{"compound": "orthorhombic Na2ZnBr4 (sodium zinc bromide)", "space_group": "Pnma, orthorhombic", "system": "under biaxial strain of -1.5% in the (001) plane", "method": "PET-OMat-S (machine-learned potential)", "volume [A^3/atom]": 30.8, "lab value": "unstrained Na2ZnBr4 (Pnma): volume 29.81 Å³/atom (diffraction)"}
{"compound": "WMoS3Se", "space_group": "P3m1", "system": "+6.75% shear strain between [1-100] and [11-20]", "method": "GFN1-xTB (tight binding)", "theoretical minimum direct band gap [eV]": 1.560}